Simulation summary

According to r²SCAN, Ir2ZrSc (space group P4/mmm) has a volume of 17.2 Å³ per atom.
According to MACE-MPA-0 (machine-learned potential), marcasite-type ruthenium diphosphide has a volume of 14.7 Å³ per atom. Experimentally, it has a volume of 14.42 Å³/atom (diffraction).
At the r²SCAN level, SnAl2MgO6 (space group R3) shows a volume of 9.7 Å³ per atom.
At the Stillinger-Weber (force field) level, Hg2CdZnTe4 (space group Cm) shows a volume of 32.3 Å³ per atom.
According to GGA-PBEsol, In2Au4Sb (space group R-3m) has a volume of 21.3 Å³ per atom.
According to r²SCAN, Zn2MgO3 (space group C2221) has a volume of 11.8 Å³ per atom.
According to GGA-PBEsol, Al2Au3Ag (space group Amm2) has a volume of 16.1 Å³ per atom.
At the GGA-PBEsol level, ZrZn2Ge2 (space group Cmcm) shows a volume of 16.2 Å³ per atom.
According to SG4, PbSnCd2As2Sb2 (space group P1) has a volume of 31.6 Å³ per atom.
According to HSE, lithium chloride (space group P63/mmc) has a volume of 16.7 Å³ per atom. Experiment gives LiCl (Fm-3m) a volume of 17.00 Å³/atom (diffraction).
According to PET-OMat-S (machine-learned potential), Zn3BeSe4 (space group R3m) has a volume of 22.1 Å³ per atom.
According to GGA-PBEsol, Ir2FeInO7 (space group Imma) (remark: not the ground state) has a volume of 10.8 Å³ per atom.
According to GGA-PBEsol, BeK2Rb2As2 (space group R-3m) has a volume of 35.5 Å³ per atom.
According to GGA-PBEsol, Sc2SbTe (space group P63/mmc) has a volume of 24.5 Å³ per atom.
According to GGA-PBEsol, Zn10Ti5Zr3Hf2 (space group I4mm) has a volume of 16.3 Å³ per atom.
According to GGA-PBEsol, Tl2SrAsP (space group P1) has a volume of 28.2 Å³ per atom.
At the MACE-MPA-0 (machine-learned potential) level, CaFeCoC2 (space group I-4m2) shows a volume of 11.7 Å³ per atom.
According to r²SCAN, Mn2LuGe2 (space group I4/mmm) (remark: doubtful) has a volume of 16.4 Å³ per atom.
According to HSE, SnAl2MgAs4 (space group I-42m) (remark: doubtful: two programs disagree under PBEsol) has a volume of 25.0 Å³ per atom.
According to GGA-PBEsol, AlCo3Rh3Nb (space group Amm2) has a volume of 12.7 Å³ per atom.
According to r²SCAN, AgCuNi12Ir2 (space group Cmmm) has a volume of 11.6 Å³ per atom.
At the EAM (force field) level, Ti3Cu2 (space group I4/mmm) shows a volume of 15.4 Å³ per atom.
According to PET-MAD-S 1.6 (machine-learned potential), C54 titanium digermanide (space group Fddd) has a volume of 15.9 Å³ per atom. As measured, it has a volume of 15.97 Å³/atom (diffraction).
According to PET-OMat-S (machine-learned potential), HfScP2 (space group I41/amd) has a volume of 18.2 Å³ per atom.